orthorhombic lanthanum cuprate; DFT (PBEsol); density of states within about 0.4 eV of the Fermi level 0.154 states/eV per atom
Ca1 H6 Ir1 K1 [F-43m, No. 216]; DFT (PBEsol); volume 11.6 Å³/atom
Co1 Pt1 Si1 [F-43m, No. 216]; DFT (PBEsol); phonon-limited resistivity at 300 K 4.2 μΩ cm
Ni4 Pt1 Zr1 [F-43m, No. 216]; MACE-MPA-0 (machine-learned potential); shear modulus (Hill average) 98.77 GPa; Young's modulus (Hill average) 257.7 GPa; elastic constant C11 348.5 GPa; elastic constant C12 155.4 GPa; elastic constant C44 100.3 GPa; Poisson's ratio (Hill average) 0.305
Ni2 Pt1 Ru3 [P3m1, No. 156]; PET-OMat-S (machine-learned potential); volume 13.3 Å³/atom
Al2 S2 Se2 Sr1 [Cccm, No. 66]; SG4; formation energy -1.29 eV/atom
In2 P2 Sr1 [R-3m, No. 166]; DFT (PBEsol); elastic constant C33 103.0 GPa; elastic constant C44 32.99 GPa; Poisson's ratio (Hill average) 0.240; longitudinal speed of sound in a polycrystal 4.587 km/s; transverse speed of sound in a polycrystal 2.682 km/s; elastic Debye temperature 299.9 K
Ca2Sn3O8 [C2/m], at 15 GPa; HSE06+BSE; refractive index at 589 nm with excitons 1.925
Ag1 In5 [P4/mmm, No. 123]; HSE06 hybrid DFT; density of states within about 0.2 eV of the Fermi level 0.396 states/eV per atom
Y3AuCu2 [P4/mmm]; HSE06 hybrid DFT; density of states within about 0.2 eV of the Fermi level 0.457 states/eV per atom; shear modulus (Hill average) 29.88 GPa; Young's modulus (Hill average) 78.90 GPa; elastic constant C11 103.7 GPa; elastic constant C12 66.43 GPa; elastic constant C13 50.30 GPa
Au1 Sr1 Zn1 [Imma, No. 74]; DFT (PBEsol); lowest optical phonon at the zone centre (negative if imaginary) 53.32 cm⁻¹; electron-phonon coupling constant λ 0.639; electrons' mean free path at 300 K 4.539 nm
Al1 B1 Ga1 P3 [P3m1, No. 156]; PET-MAD-S 1.6 (machine-learned potential); lowest optical phonon at the zone centre (negative if imaginary) 91.66 cm⁻¹; mean lattice thermal conductivity at 300 K 35.16 W/(m K); lattice thermal conductivity across the c axis at 300 K 38.29 W/(m K); lattice thermal conductivity along the c axis at 300 K 28.89 W/(m K); mean lattice thermal conductivity at 300 K with a single isotope of each element 36.22 W/(m K)
Cr1 Mo1 V2 [F-43m, No. 216]; DFT (PBEsol); volume 13.0 Å³/atom
KAgO2 [C2/c], +1.5% biaxial strain in the (001) plane; r2SCAN meta-GGA (remark: without LO-TO splitting); highest zone-center phonon frequency 595 cm-1
As1 In7 N2 P4 [R3m, No. 160]; HSE06 hybrid DFT; formation energy -0.05 eV/atom
Hf1 Mg1 Ti2 [P4/mmm, No. 123]; PET-MAD-S 1.6 (machine-learned potential); shear modulus (Hill average) 28.50 GPa; Young's modulus (Hill average) 76.86 GPa; elastic constant C11 93.35 GPa; elastic constant C12 80.20 GPa; elastic constant C13 75.19 GPa; elastic constant C33 116.7 GPa
ThCr2Si2-type LaPd<sub>2</sub>As<sub>2</sub>, keeping the CaPd<sub>2</sub>As<sub>2</sub> lattice; DFT (PBEsol); density of states within about 0.2 eV of the Fermi level 0.312 states/eV per atom
zinc hexafluorozirconate (ZnZrF<sub>6</sub>) [R-3, No. 148], uniaxially strained by +1.6% along [0001]; DFT (PBEsol); volume 16.3 Å³/atom
Br5 Cs2 O1 Ta1 [I4mm, No. 107]; r2SCAN meta-GGA (remark: doubtful); mean electron effective mass 1.38 m_e
NaCuC2 [P4/mmm], +1% biaxial strain in the (110) plane; r2SCAN+D4 (remark: doubtful); static dielectric constant 6.4
β-NaFeO2-type magnesium silicon nitride, under biaxial strain of +2.25% in the (100) plane; r2SCAN meta-GGA; lattice constant a 5.195 Å; lattice constant b 6.598 Å; lattice constant c 5.097 Å; density 3.057 g/cm³; mean distance to the nearest neighbour 1.837 Å; shortest distance from Mg to its first shell of neighbours 2.088 Å; vs experimental value: MgSiN2 (Pna21): a = 5.282, b = 6.459, c = 4.986 Å (293 K, powder XRD, on the paper's own axes); unstrained MgSiN2 (Pna21): density 3140 kg/m³ (ceramic, 300 K)
Al2 N3 Sc1 [I-4m2, No. 119], uniaxially strained by -2.25% along [100]; GAM; theoretical band gap 2.49 eV
MgTa3B8 [P6/mmm]; SevenNet-0 (machine-learned potential) (remark: without LO-TO splitting); highest zone-center phonon frequency 720 cm-1
Al2 Ga2 S3 Sr2 Te5 [P1, No. 1]; r2SCAN meta-GGA; volume 30.3 Å³/atom
Ba2 O6 Sc1 Zr1 [Fm-3m, No. 225]; PET-OMAD-S (machine-learned potential); longitudinal speed of sound in a polycrystal 6.329 km/s; transverse speed of sound in a polycrystal 3.556 km/s; elastic Debye temperature 483.1 K
Bi1 La2 Sb2 [Immm, No. 71]; r2SCAN meta-GGA (remark: without LO-TO splitting); highest zone-center phonon frequency 141 cm-1
Au1 Cu1 Mg1 Sc1 [F-43m, No. 216]; vdW-DF; density of states within about 0.2 eV of the Fermi level 0.649 states/eV per atom; mean Fermi velocity 5.374 10⁵ m/s
Ti3RuZn4 [P4/mmm]; AM05; density of states within about 0.2 eV of the Fermi level 0.895 states/eV per atom
B1 Ga3 P3 Sb1 [Amm2, No. 38]; HSE12s+SOC; theoretical smallest direct gap 1.424 eV
C1 Mn2 [P-3m1, No. 164], keeping the CV<sub>2</sub> lattice; DFT (PBEsol); density of states within about 0.2 eV of the Fermi level 0.649 states/eV per atom; mean Fermi velocity 2.661 10⁵ m/s; spin polarisation near the Fermi level 20.38 %; largest spin moment on one atom 2.040 μB
Cu3 S2 Ta1 Te2 [Cmm2, No. 35], uniaxially strained by -3% along [010]; r2SCAN meta-GGA; volume 23.1 Å³/atom
As2 P1 Rb1 Sr3 Zn1 [Pmm2, No. 25]; r2SCANh; theoretical smallest direct gap 0.176 eV